Simulation summary

hcp Zn (biaxial ε∥ = +1.5%, (11-20) plane) was studied in PBEsol, where its average volume per atom equals 14.6 A^3/atom. When unstrained Zn (P63/mmc) is measured, the volume is 15.21 Å³/atom (diffraction).
Within PBEsol, rock-salt LaS is found to have an average volume per atom of 24.5 A^3/atom. Measurements on it find a volume of 24.24 Å³/atom (diffraction).
cubic BaF2 (Fm-3m, No. 225) (under 2 GPa pressure) was studied in PET-OMAD-S+D3(BJ) (machine-learned potential), where its average volume per atom equals 18.5 A^3/atom. In the lab, BaF2 (Fm-3m) at ambient pressure shows a volume of 19.86 Å³/atom (diffraction).
Within PBE, rhombohedral ordered Sc0.5Ga0.5N (R-3m, No. 166) (biaxial ε∥ = +2%, (0001) plane) is found to have an average volume per atom of 11.0 A^3/atom.
Within LDA, cubic PdNiSc2 (Fm-3m, No. 225) is found to have an average volume per atom of 15.8 A^3/atom.
tetragonal Mo2CaAs2 (I4/mmm, No. 139) was studied in PBEsol, where its average volume per atom equals 19.5 A^3/atom.
epsilon-Ti2N was studied in LDA, where its average volume per atom equals 11.8 A^3/atom. Experimentally, Ti2N (P42/mnm) has a volume of 12.37 Å³/atom (diffraction).
Within PBEsol, alpha-AlF3 (R-3c, No. 167) is found to have an average volume per atom of 11.2 A^3/atom. In the lab, it shows a volume of 10.92 Å³/atom (diffraction).